Calculated properties

Compound & Space group & Case & experimental value & Theory & Mean atomic volume [Å3/atom] \\
\hline
Cr$_3$Sn & Pm$\bar{3}$n, no. 223 & - & - & r²SCAN & 13.4 \\
cadmium(II) telluride & - & uniaxial strain ε = +1.6% along [110] & unstrained CdTe (F-43m): volume 34.01 Å³/atom (diffraction) & MACE-MPA-0 (machine-learned potential) & 37.0 \\
Al$_4$AsPSb$_2$ & I$\bar{4}$2m, no. 121 & - & - & PBEsol & 25.3 \\
rocksalt sodium fluoride & Fm$\bar{3}$m, no. 225 & - & volume 12.44 Å³/atom (303 K, diffraction) & PBE & 12.9 \\
B2 RuZr & Pm$\bar{3}$m, no. 221 & - & volume 17.16 Å³/atom (diffraction) & RPBE & 17.8 \\
beta-cristobalite silicon(IV) oxide & I$\bar{4}$2d, no. 122 & pressure: 4 GPa & SiO2 (P3221) at ambient pressure: volume 12.58 Å³/atom (298 K, diffraction) & non-SCC DFTB (tight binding) & 12.0 \\
beta-tin elemental silicon & I4$_1$/amd, no. 141 & - & Si (Fd-3m): volume 20.02 Å³/atom (300 K, diffraction) & GFN1-xTB (tight binding) & 16.8 \\
layered lithium niobite & - & under biaxial strain of -0.75% in the (0001) plane & unstrained LiNbO2 (P63/mmc): volume 9.66 Å³/atom (diffraction) & PET-MAD-S 1.6 (machine-learned potential) & 9.4 \\
PbFCl-type BaBrF & - & - & volume 25.20 Å³/atom (diffraction) & PET-OMAD-S (machine-learned potential) & 24.6 \\
zinc germanium dinitride & R$\bar{3}$m, no. 166 & - & ZnGeN2 (Pna21): volume 11.40 Å³/atom (diffraction) & PET-OMat-S (machine-learned potential) & 9.9 \\
calcite (calcium carbonate) & - & - & volume 12.25 Å³/atom (295 K, diffraction) & MACE-MPA-0 (machine-learned potential) & 12.6 \\
A15 IrNb$_3$ & - & - & volume 16.92 Å³/atom (diffraction) & r²SCAN & 17.1 \\